{"compound": "Cd3SiO", "space_group": "Pm-3m, no. 221", "method": "r2SCAN meta-GGA", "atomic volume [Å^3/atom]": 18.9}
{"compound": "ordered Si1.5Sn0.25Ge0.25C", "space_group": "P1, no. 1", "method": "PET-OMat-S (machine-learned potential)", "atomic volume [Å^3/atom]": 13.9}
{"compound": "Ru12GdC6", "space_group": "R-3m, no. 166", "method": "PBE+U", "atomic volume [Å^3/atom]": 12.2}
{"compound": "BiTaO4", "space_group": "Cmcm, no. 63", "method": "PET-MAD-S 1.6 (machine-learned potential)", "atomic volume [Å^3/atom]": 14.0, "expt.": "BiTaO4 (Pnna): volume = 13.72 Å³/atom (diffraction)"}
{"compound": "Nb2TaP3", "space_group": "I4/mmm, no. 139", "system": "at 4 GPa", "method": "CHGNet 0.3.0 (machine-learned potential)", "atomic volume [Å^3/atom]": 15.8}
{"compound": "TiO2-B", "system": "+1.5% uniaxial strain along [010]", "method": "PET-MAD-S 1.6 (machine-learned potential)", "atomic volume [Å^3/atom]": 11.9, "expt.": "unstrained TiO2 (P42/mnm): volume = 10.38 Å³/atom (diffraction)"}
{"compound": "1T-PtS2", "space_group": "P-3m1", "method": "rev-vdW-DF2", "atomic volume [Å^3/atom]": 18.1, "expt.": "volume = 18.26 Å³/atom (diffraction)"}
{"compound": "Sc2O3", "space_group": "R3m, no. 160", "system": "-1% uniaxial strain along [1-100]", "method": "PET-OMat-S+D3(BJ) (machine-learned potential)", "atomic volume [Å^3/atom]": 12.3, "expt.": "unstrained Sc2O3 (Ia-3): volume = 11.92 Å³/atom (diffraction)"}
{"compound": "RuCoNi2Si8", "space_group": "P2/m", "system": "-1.2% biaxial strain in the (001) plane", "method": "DFT (PBE)", "atomic volume [Å^3/atom]": 13.5}
{"compound": "SnZrPb2O6", "space_group": "I4mm, no. 107", "system": "-0.5% biaxial strain in the (001) plane", "method": "DFT (PBE)", "atomic volume [Å^3/atom]": 14.5}
{"compound": "ZrVSe4", "space_group": "P-6m2, no. 187", "method": "rev-vdW-DF2", "atomic volume [Å^3/atom]": 22.6}
{"compound": "TiAl", "space_group": "P3m1", "method": "MEAM (force field)", "atomic volume [Å^3/atom]": 17.0}
{"compound": "ZrTiCu2", "space_group": "Amm2", "method": "DFT (PBEsol)", "atomic volume [Å^3/atom]": 15.6}
{"compound": "Pt2FeMn", "space_group": "I-4m2, no. 119", "method": "r2SCAN+rVV10", "atomic volume [Å^3/atom]": 14.2}
{"compound": "IrCo2", "space_group": "P-3m1", "system": "+1.6% biaxial strain in the (0001) plane", "method": "SevenNet-l3i5 (machine-learned potential)", "atomic volume [Å^3/atom]": 12.6}
{"compound": "TiSnPb2O6", "space_group": "R3m, no. 160", "method": "SevenNet-l3i5 (machine-learned potential)", "atomic volume [Å^3/atom]": 13.5}
{"compound": "δ-SnAu", "space_group": "P63/mmc, no. 194", "method": "SCAN", "atomic volume [Å^3/atom]": 22.3, "expt.": "volume = 22.35 Å³/atom (diffraction)"}
{"compound": "Nb4CN2", "space_group": "I4/mmm, no. 139", "method": "PET-MAD-S 1.6 (machine-learned potential)", "atomic volume [Å^3/atom]": 12.3}
{"compound": "SnGeSi4", "space_group": "C2221, no. 20", "method": "PET-MAD-S 1.6 (machine-learned potential)", "atomic volume [Å^3/atom]": 22.8}
{"compound": "zincblende Si0.5Sn0.5", "method": "PET-OMat-S (machine-learned potential)", "atomic volume [Å^3/atom]": 28.0}
{"compound": "tetragonal K2SnCl6", "space_group": "P4/mnc", "system": "+3% uniaxial strain along [001]", "method": "r2SCAN meta-GGA", "atomic volume [Å^3/atom]": 28.2, "expt.": "unstrained K2SnCl6 (P4/mnc): volume = 27.61 Å³/atom (diffraction)"}
{"compound": "WO3", "space_group": "P4/nmm, no. 129", "method": "r2SCAN meta-GGA", "atomic volume [Å^3/atom]": 14.0, "expt.": "volume = 13.83 Å³/atom (diffraction)"}
{"compound": "Ti2CoAl", "space_group": "P4/mmm", "method": "PET-OMat-S (machine-learned potential)", "atomic volume [Å^3/atom]": 14.7}
{"compound": "NiFe3Sb4", "space_group": "P2/m, no. 10", "method": "SevenNet-l3i5 (machine-learned potential)", "atomic volume [Å^3/atom]": 17.1}